PBEsol predicts that In2Si2O7 (C2/m) has a volume per atom of 12.1 Å³/atom. Experimentally, it has a volume of 11.89 Å³/atom (300 K, diffraction).
PBE gives Mg2AuAg (Fm-3m) a volume per atom of 18.2 Å³/atom.